Calculated properties

compound & space group & system & method & remark & result & experiment \\
\hline
BiAlSe2F4 & P1 & - & r2SCAN+rVV10 & - & volume per atom 18.3 Å^3/atom & - \\
hexagonal FeInO3 & #194 & transition: either & HSE06 fit to orders & - & Curie-Weiss temperature from HSE06 energy mapping -1010 K & - \\
orthorhombic VRhGa2 & #74 & - & DFT (r2SCAN) & - & volume per atom 14.0 Å^3/atom & - \\
trigonal Nb2Fe & #164 & - & DFT (r2SCAN) & - & modulus of elasticity in shear 40 GPa; Young's modulus E 110 GPa & - \\
monoclinic MgW3O8 & #10 & - & r2SCAN+U & - & formation energy from the elements -2.28 eV/atom & - \\
Ti2VGa & F-43m & - & DFT (r2SCAN) & - & mass per unit volume 5.63 g/cm^3; energy above the convex hull of competing phases 134 meV atom⁻¹; atomization energy per atom 4.44 eV/atom; Fermi-level density of states 0.50 per eV per atom & - \\
orthorhombic FeAl2Ge & #36 & - & DFT (r2SCAN) & - & volume per atom 14.3 Å^3/atom & - \\
rhombohedral ordered MgSe0.6S0.4 & #166 & - & DFT (r2SCAN) & - & formation energy from the elements -1.53 eV/atom & - \\
half-Heusler LiMnAs & - & - & DFT (r2SCAN) & - & maximum magnetic moment on an individual atom 4.16 μ_B; magnetization 0.00 T; FM stabilisation energy against the most favourable competing order -182 meV per magnetic atom & LiMnAs (tetragonal, antiferromagnetic, P4/nmm): ordered moment 3.72 μB (for Mn, 1.6 K, neutron powder diffraction) \\
triclinic La3TiO6 & #2 & - & r2SCAN+U & - & formation energy from the elements -3.61 eV/atom & - \\
triclinic NbSiO4 & #1 & - & DFT (r2SCAN) & - & magnetization M 0.00 μB/atom & - \\
monoclinic MgGa2GeN4 & #7 & - & DFT (r2SCAN) & - & mass per unit volume 5.26 g/cm^3; energy above the convex hull of competing phases 15 meV atom⁻¹; atomization energy per atom 4.48 eV/atom & - \\
2H-MoS2 & #194 & - & r2SCAN+rVV10 & - & mass per unit volume 4.90 g/cm^3; energy above the convex hull of competing phases -258 meV atom⁻¹; atomization energy per atom 5.04 eV/atom & density 5.05 g/cm³ (molybdenite, calculated from X-ray cell), cohesive energy 5.18 eV per atom \\
monoclinic RbTlS3 & #4 & - & r2SCAN+rVV10 & - & magnetization M 0.00 μB/atom & - \\
trigonal SrCd2O3 & #164 & - & hybrid DFT (HSE06) & - & calculated electronic band gap 2.25 eV & - \\
tetragonal LuCu2O4 & #88 & - & hybrid DFT (HSE06) & - & Heyd–Scuseria–Ernzerhof (HSE06) bulk modulus B 179 GPa; G_HSE06 81 GPa; Young's modulus calculated with HSE06 211 GPa & - \\
LiMnSb & P4/nmm & - & r2SCAN+rVV10 & - & mass per unit volume 4.58 g/cm^3; atomization energy per atom 3.10 eV/atom & - \\
Ge2SiO6 & Pnnm & - & hybrid DFT (HSE06) & - & magnetization M 0.00 μB/atom & - \\
monoclinic Zr2SnO6 & #7 & - & r2SCAN+rVV10 & - & mass per unit volume 6.24 g/cm^3; energy above the convex hull of competing phases 36 meV atom⁻¹; atomization energy per atom 6.76 eV/atom & - \\
LiCr4Se5 & I4/m & - & r2SCAN+rVV10 & - & volume per atom 18.5 Å^3/atom & - \\
tetragonal Tb2CdGe2(210) surface & #127 & - & DFT (r2SCAN) & - & WF 4.09 eV & - \\
tetragonal Fe8S7Cl & #99 & - & DFT (r2SCAN) & - & modulus of elasticity in shear 16 GPa; Young's modulus E 37 GPa & - \\
cubic V2SiO4 & #227 & - & hybrid DFT (HSE06) & - & maximum magnetic moment on an individual atom 2.14 μ_B; magnetization 0.00 T; FM stabilisation energy against the most favourable competing order -366 meV per magnetic atom & - \\
tetragonal La2PtGe2 & #127 & - & DFT (r2SCAN) & - & formation energy from the elements -0.97 eV/atom & - \\
Ti6Fe4GeC6As & Pmm2 & - & DFT (r2SCAN) & - & magnetization M 0.00 μB/atom & - \\
rhombohedral CoNbF6 & #148 & - & r2SCAN+U+rVV10 & - & modulus of elasticity in shear 21 GPa; Young's modulus E 52 GPa & - \\
triclinic CuRuO3 & #2 & - & DFT (r2SCAN) & - & formation energy from the elements -0.93 eV/atom & - \\
triclinic C30H10O2N10S12(01-1) surface & #2 & - & r2SCAN+rVV10 & - & surface energy σ 0.18 J m⁻² & - \\
rhombohedral CoTiO3 & #161 & - & r2SCAN+U & - & mass per unit volume 4.99 g/cm^3; energy above the convex hull of competing phases 19 meV atom⁻¹ & CoTiO3 (R-3): density 4.986 g/cm³ (X-ray) \\
trigonal Ti4Mn6AlGe & #164 & - & DFT (r2SCAN) & the magnetic order is undecided & maximum magnetic moment on an individual atom 2.69 μ_B; magnetization 0.00 T; abs((N_↑ − N_↓)/(N_↑ + N_↓)) at EF 0.00 % & - \\
monoclinic Sn3VO5 & #14 & - & r2SCAN+U+rVV10 & - & mass per unit volume 5.81 g/cm^3; energy above the convex hull of competing phases 36 meV atom⁻¹ & - \\
trigonal Ge2Sb2S5 & #164 & - & hybrid DFT (HSE06) & - & calculated electronic band gap 0.00 eV & - \\